{"compound": "DyGa", "space_group": "Cmcm", "method": "r²SCAN+rVV10", "cell volume per atom [A^3/atom]": 23, "observed": "volume = 24.02 Å³/atom (diffraction)"}
{"compound": "Ti2NbC", "space_group": "C2/m, No. 12", "system": "(101) surface", "method": "DFT (r2SCAN)", "work function [eV]": 3.6}
{"compound": "Mn3CoB4", "space_group": "Pm, No. 6", "system": "(012) surface", "method": "RPBE", "ΔE_H (RPBE) [eV]": -0.411, "*CO adsorption energy ΔE from RPBE [eV]": -1.20, "RPBE-calculated ΔE_ads(H) − ΔE_ads(CO) [eV]": 0.79}
{"compound": "delafossite YCuO2", "space_group": "R-3m, No. 166", "system": "hydrogen interstitial", "method": "DFT (r2SCAN)", "binding energy of an extra hydrogen atom to the host lattice [eV]": -0.75, "relaxation volume of one H interstitial [Å³]": 0.6, "Δμ_tot of the cell upon incorporation of a single H atom [Bohr magnetons]": 1}
{"compound": "Sn15SiO32", "space_group": "Fmmm", "method": "r²SCANh", "cell volume per atom [A^3/atom]": 12}
{"compound": "Pr2Mn3Cu9As7", "space_group": "P-6, No. 174", "method": "DFT (r2SCAN)", "remark": "4f moments left out; the magnetic order is undecided", "magnetic moment per atom [μB per atom]": 0.2}
{"compound": "fcc Pr", "space_group": "Fm-3m", "system": "no spin", "method": "DFT (r2SCAN)", "density ρ [g cm⁻³]": 6.38, "D(EF) [per eV per atom]": 1.377, "observed": "Pr (β (fcc), Fm-3m): density = 6.805 g/cm³ (X-ray diffraction)"}
{"compound": "KV2Te3", "space_group": "R-3m", "method": "r²SCAN+rVV10", "remark": "the magnetic order is undecided", "largest local moment [Bohr magnetons]": 2.43, "magnetic polarization J [T]": 0.35, "magnitude of the spin polarization at the Fermi level [%]": 100, "ferromagnetic stabilization energy relative to the lowest competing magnetic order [meV per magnetic atom]": 3}
{"compound": "RbLiSe", "space_group": "P4/nmm", "method": "r²SCAN+rVV10", "elongation of the Wulff shape": 1, "flatness of the equilibrium crystal habit": 1.88, "area fraction of the dominant facet family in the Wulff shape [%]": 41, "weighted surface energy of the Wulff shape [J m⁻²]": 0.35, "nanoparticle formation energy (size 5 nm) [eV atom⁻¹]": -1.316, "sphericity of the equilibrium crystal shape": 0.871}
{"compound": "Ca2WO5", "space_group": "P2_1/c, No. 14", "method": "DFT (r2SCAN)", "shear modulus G [GPa]": 63, "Young's modulus of elasticity [GPa]": 161}
{"compound": "IrSiTe", "space_group": "Pbca, No. 61", "method": "DFT (r2SCAN)", "shear modulus G [GPa]": 99, "Young's modulus of elasticity [GPa]": 243}
{"compound": "rubidium lanthanum tantalate (RbLaTa2O7)", "space_group": "P4/mmm, No. 123", "method": "hybrid DFT (HSE06)", "formation energy per atom [eV atom⁻¹]": -3.0}
{"compound": "Nb4SiC3 MAX phase", "method": "DFT (r2SCAN)", "bulk modulus [GPa]": 253}
{"compound": "Ta5Ga3N", "space_group": "P6_3/mcm, No. 193", "method": "DFT (r2SCAN)", "density ρ [g cm⁻³]": 13.92, "cohesive energy of the solid [eV atom⁻¹]": 6.47, "D(EF) [per eV per atom]": 0.366}
{"compound": "CsTl2BS3", "space_group": "P21/m", "method": "r²SCAN+rVV10", "formation energy per atom [eV atom⁻¹]": -0.8}
{"compound": "Sr6N3Cl2F", "space_group": "P-3m1, No. 164", "system": "gap: HSE06, wavelength: 589, thickness: 500", "method": "r²SCAN with independent particles and HSE06's gap, at long wavelengths", "n(0) (IPA)": 2.05, "zero-frequency birefringence at the independent-particle level": 0.008}
{"compound": "Pd4PbAs3", "space_group": "Imm2", "system": "(101) surface", "method": "the study of adsorption in HSE06 (starting from r²SCAN's structures)", "CO adsorption energy (HSE06) [eV]": -0.56}
{"compound": "MgNi3", "space_group": "Pm-3m, No. 221", "method": "r²SCAN+rVV10", "density ρ [g cm⁻³]": 7.16, "energy relative to competing phases [meV/atom]": 101, "cohesive energy of the solid [eV atom⁻¹]": 4.15, "D(EF) [per eV per atom]": 0.70}
{"compound": "Ag2GeS3", "space_group": "Cmc2_1, No. 36", "method": "HSE06+D3", "formation energy per atom [eV atom⁻¹]": -0.3, "observed": "formation enthalpy = -198 kJ/mol, or -0.342 eV/atom (298 K, EMF)"}
{"compound": "Sc3SnN", "space_group": "Pm-3m", "method": "DFT (r2SCAN)", "density ρ [g cm⁻³]": 5.06, "energy relative to competing phases [meV/atom]": -10, "cohesive energy of the solid [eV atom⁻¹]": 5.30, "D(EF) [per eV per atom]": 0.57}
{"compound": "Hg3Sb2As4", "space_group": "C2/c", "method": "r²SCAN+rVV10", "bulk modulus [GPa]": 32}
{"compound": "TaNi3", "space_group": "Pmmn, No. 59", "system": "(100) surface, slab: large", "method": "RPBE", "ΔE_O (RPBE) [eV]": -0.95}
{"compound": "C49 titanium disilicide", "method": "r²SCAN+rVV10", "shear modulus G [GPa]": 118, "Young's modulus of elasticity [GPa]": 275, "observed": "TiSi2 (C49, Cmcm): Young's modulus = 142 GPa (film, wafer curvature); TiSi2 (Fddd): shear modulus = 116.9 GPa (single crystal, Hill average of Nakamura's measured elastic constants)"}
{"compound": "CuAu6In2", "space_group": "P4_2/mnm, No. 136", "system": "(301) surface", "method": "the study of adsorption in BEEF-vdW (on RPBE's structures)", "BEEF-vdW uncertainty in the adsorption energy of OH [eV]": 0.25}